First-principles data

rock-salt ZnS [Fm-3m] by HSE06 → volume 16 Å³ per atom; vs measured: ZnS (10-layer polytype, P63mc): volume 19.76 Å³/atom (diffraction)